Calculated properties

[r2SCAN-L] PtPb intermetallic in P6₃/mmc: formation energy per atom = -0.29 eV atom⁻¹ [experiment: formation enthalpy -69 kJ/mol (give or take 0.034, by direct synthesis calorimetry)]